r²SCAN predicts that ThCo2GaGe (P4/nmm) has a density of 9.81 g/cm³ and a cohesive energy of 4.88 eV/atom. r2SCAN+rVV10 gives barium diselenide (C2/c) a volume of 33.0 Å³/atom. Experiment gives it a volume of 33.10 Å³/atom (diffraction). r2SCAN+rVV10 gives ThSiTe (P4/nmm) a magnetic moment of 0.00 μB/atom. r²SCAN gives HoPdGe (Imm2) (remark: 4f moments left out) a magnetic moment of 0.00 μB/atom. r²SCAN predicts that SrAgSF (P4/nmm) has a shear modulus of 32 GPa and a Young's modulus of 82 GPa. ΔSCF r2SCAN gives ClV (q = +1) in zinc-blende SiC under applied strain components of +2%, 0% and −2% a zero-phonon line of 0.6394 eV. PBEsol predicts that Si: silicon with 1 B, 1 P and 1 H added, and 1 Si removed, in charge state +1, structure 64f00c has an energy from the start of -1.06 eV. r²SCAN predicts that NaLa8H8S6 (0001) (R-3m) has a surface energy of 0.52 J/m2.